Calculated properties

formula & space group & case & method & remark & result & experiment \\
\hline
BiCuF4 & No. 166 & - & DFT-PBE & - & volume 14.8 Å^3/atom & - \\
Ta2Pt2SSe7 & Pm & +0.75% biaxial strain in the (001) plane & optB88-vdW & - & density of states N(E) averaged over approximately EF ± 0.4 eV 0.360 states/eV per atom & - \\
FeNi3 & No. 139 & - & DFT-PBE & - & density of states N(E) averaged over approximately EF ± 0.2 eV 1.012 states/eV per atom; avg. Fermi velocity vF 2.378 10⁵ m/s; degree of spin polarisation around EF -68.39 %; maximum spin magnetic moment on a single atom 2.837 μB; energy per atom referenced to the Pmmn structure -1.53 meV atom⁻¹ & FeNi3 (Pm-3m): ordered moment 2.75 μB (for Fe, neutron diffraction) \\
ordered AlP0.5As0.5 & No. 160 & - & HSE06@PBE & - & computed VBM–CBM gap 2.10 eV & - \\
ordered PbZr0.5Hf0.5O3 & No. 99 & - & RPBE & - & harmonic average of the effective mass of holes over crystal directions 0.617 mₑ & - \\
Ni2AgLiF6 & No. 63 & - & PBE+U & - & a 7.684 Å; b-axis length 7.695 Å; c-axis lattice parameter 7.857 Å & - \\
SiS2-type BeCl2 & - & - & GLLB-SC & - & effective mass of electrons 0.67 mₑ & - \\
AgRb5Se3 & No. 189 & - & revPBE+D3(BJ) & - & effective mass of electrons 0.29 mₑ & - \\
Ti3WHfC5 & No. 160 & +2% [0001] uniaxial strain & DFT-PBE & - & density of states N(E) averaged over approximately EF ± 0.2 eV 0.213 states/eV per atom & - \\
β-GaSe & P63/mmc & - & GW (G₀W₀@PBE) & - & computed VBM–CBM gap 1.79 eV & band gap 2.0 eV \\
SnZnO3 & No. 155 & -1% isotropic strain within the (0001) plane & HSE06@PBE & - & computed VBM–CBM gap 3.06 eV & unstrained SnZnO3 (R-3): optical gap 3.7 eV (at an unstated temperature, by optical absorption) \\
ordered Mg0.5Zn0.5O & No. 166 & -1% [0001] uniaxial strain & DFT (LDA) & - & computed VBM–CBM gap 2.66 eV & Mg0.5Zn0.5O (alloy): band gap 4.5 eV (film) \\
NbAgO3 & No. 15 & - & DFT-PBE & - & volume 17.2 Å^3/atom & NbAgO3 (Pbcm): volume 12.15 Å³/atom (292 K, diffraction) \\
BiF3 & Pnma & - & DFT-PBEsol & - & a 6.759 Å; b-axis length 7.172 Å; c-axis lattice parameter 4.390 Å; density 8.302 g/cm³; average nearest-neighbor distance 2.376 Å & a = 6.56, b = 7.017, c = 4.845 Å (powder XRD, on the paper's own axes); BiF3 (phase not stated): density 8.3 g/cm³ \\
ordered NbW0.5Mo0.5O4 & No. 12 & - & DFT-PBE & - & total magnetic moment per atom 0.07 μB per atom & - \\
MoSeTe & No. 187 & +3.6% isotropic strain within the (0001) plane & rev-vdW-DF2 & - & total energy per atom referenced to zero strain 30.40 meV atom⁻¹; avg. in-plane stress (+ = tension) 5.705 GPa & - \\
PtBaSb & No. 187 & - & DFT-PBE & without LO-TO splitting & top zone-centre optical mode 165 cm⁻¹ & - \\
BiSb3Se4Te2 & No. 160 & - & DFT (LDA) & - & computed VBM–CBM gap 0.28 eV & - \\
MgPb & Pmma & +2% uniaxial strain along [010] & PET-OMat-S (machine-learned potential) & - & volume 26.6 Å^3/atom & - \\
Au2NbZr & No. 38 & - & DFT-r2SCAN & - & density of states N(E) averaged over approximately EF ± 0.2 eV 1.057 states/eV per atom; avg. Fermi velocity vF 2.891 10⁵ m/s & - \\
10H-SiC & No. 156 & -2% [0001] uniaxial strain & PBE+D3(BJ) & - & computed minimum direct band gap 3.112 eV & unstrained SiC (cubic, F-43m): smallest direct gap 6.0 eV (300 K) \\
LiNbO3-type ZnTiO3 & R3c & - & DFT-PBEsol & - & density 5.253 g/cm³; average nearest-neighbor distance 1.889 Å; a 5.075 Å; c-axis lattice parameter 13.71 Å; average nearest-neighbor distance at the 6-coordinate Ti site 1.984 Å & a = 5.095, c = 13.718 Å (powder X-ray diffraction); ZnTiO3 (R-3): density 5.12 g/cm³ (298 K) \\
ordered W0.5Mo0.5GeSi & No. 12 & - & DFT-PBEsol & - & a 8.623 Å; b-axis length 3.255 Å; c-axis lattice parameter 6.510 Å; density 9.434 g/cm³; average nearest-neighbor distance 2.630 Å; ∠(a, c) of the conventional cell 112.0 deg & - \\
W2Re2SeTe7 & P3m1 & - & rev-vdW-DF2 & - & density 9.553 g/cm³; average nearest-neighbor distance 2.692 Å; a 3.541 Å; c-axis lattice parameter 27.41 Å; average nearest-neighbor distance at the 6-coordinate Re site 2.698 Å & - \\
AlRu4NbTi2 & No. 166 & - & PET-OMat-S (machine-learned potential) & - & Voigt–Reuss–Hill shear modulus 109.5 GPa; modulus of elasticity (Hill average) 280.1 GPa; C11 353.0 GPa; C12 135.4 GPa; C13 145.8 GPa; C33 339.2 GPa & - \\
TaBiBa2O6 & No. 123 & - & DFT-r2SCAN & - & volume 15.9 Å^3/atom & - \\
ordered Sn0.8Ge0.2S0.6Te0.4 & No. 160 & -0.5% isotropic strain within the (0001) plane & DFT-PBE & - & (0001) out-of-plane strain 0.649 % & - \\
In3ScO6 & No. 148 & - & DFT (LDA) & doubtful: it includes the strain energy of another functional's geometry & relative energy E_rel (reference: R3 ordering) -8.111 meV atom⁻¹ & - \\
In3BN4 & No. 6 & - & optB86b-vdW & - & computed minimum direct band gap 0.151 eV & - \\
ordered Hf0.5Zr0.5 & No. 187 & - & TPSS & - & density of states N(E) averaged over approximately EF ± 0.2 eV 0.916 states/eV per atom; avg. Fermi velocity vF 3.350 10⁵ m/s & - \\
ordered In0.5Ga0.5S & - & freestanding sheet, under an in-plane biaxial strain of +1.5% & DFT-r2SCAN & doubtful & CBM depth below vacuum 4.61 eV & - \\
HgS & No. 186 & - & DFT (LDA) & without LO-TO splitting & top zone-centre optical mode 294 cm⁻¹ & HgS (P3121): highest zone-centre phonon 342 cm⁻¹ (Raman and infrared spectroscopy) \\